Experimentally, MgTe (P63mc) has a formation enthalpy of -208 kJ/mol (powder, tabulated experimental enthalpy). r²SCAN+rVV10 gives NiAs-type MgTe (space group #194) an energy of formation of -1.01 eV per atom.

r2SCAN gives ScRh4Al3 (space group Im-3m) an energy of formation of -1.15 eV per atom.

PBE predicts that Li₂MgSiO₄ (space group #7) has a net moment of 0.00 μB per atom.

r2SCAN gives double perovskite LiLa₂TaO₆ an energy of formation of -3.39 eV per atom.

r²SCAN+rVV10 gives AuInTe₂ (space group #122) a density of 7.18 g/cm³, an energy above competing phases of 40 meV/atom and a cohesive energy of 3.11 eV/atom.

PBE gives La₂Cu₉Al₈ (space group #166) a net moment of 0.00 μB per atom.

r2SCAN predicts that Li₂MgAl (space group #225) has a shear modulus of 29 GPa and a Young's modulus of 68 GPa.

Experiment gives BaSi2 (orthorhombic BaSi2 type, Pnma) a density of 3.68 g/cm³. LAK predicts that BaSi₂ (space group #62) has a density of 3.67 g/cm³, an energy above competing phases of 141 meV/atom and a states at Fermi level of 0.26 per eV per atom.

r2SCAN gives Rh₃PtBi₂Sb₂ (space group #6) (treated as non-magnetic) a bulk modulus of 132 GPa.

r2SCAN predicts that Tl₂CdSnTe₄ (space group #121) has a density of 7.02 g/cm³, an energy above competing phases of -8 meV/atom and a cohesive energy of 2.59 eV/atom.

r²SCAN+U predicts that TlV₂F₆ (space group #12) has a largest atomic moment of 2.01 μB, a magnetisation of 0.40 T and a size of the spin polarisation at Fermi level of 100 %.

r²SCAN+rVV10 gives Tl2AgBSe4 (space group P-1) an energy of formation of -0.25 eV per atom.